We ran DFT-LDA on Ni5Zn2Al3 (P4/mmm) (+2% biaxial strain in the (100) plane) and found that its calculated E_g is 0.0 eV.
We ran PBE0@PBE on ordered W₀.₅Mo₀.₅Te₂ (P6̄m2) (biaxially strained by -1.5% in the (0001) plane) and found that its calculated E_g is 1.7 eV.
When GeZrTi2O8 (I-4m2) is calculated with GGA-PBE, the calculated E_g is 1.7 eV.
When TaNb2VO10 (Pm) (at 8 GPa) is calculated with PBE+U, the calculated E_g is 1.7 eV.
When a 2D sheet of scandium(III) chloride is calculated with HSEsol, the calculated E_g is 5.5 eV.
We ran GGA-PBE on MnCdTe₂ (Cm) (ε_[100] = +1.5%, uniaxial) and found that its calculated E_g is 1.0 eV. Experiment gives unstrained MnCdTe2 (alloy, F-43m) a band gap of 2.1 eV (293 K, optical absorption edge).
When ordered Ge₀.₁₂₅Si₀.₈₇₅ (P4̄3m) is calculated with HSE06 hybrid DFT, the calculated E_g is 1.0 eV.
We ran r²SCAN+rVV10 on WPtS4 (P2/m) (on the lattice of WPtSe4) and found that its calculated E_g is 0.0 eV.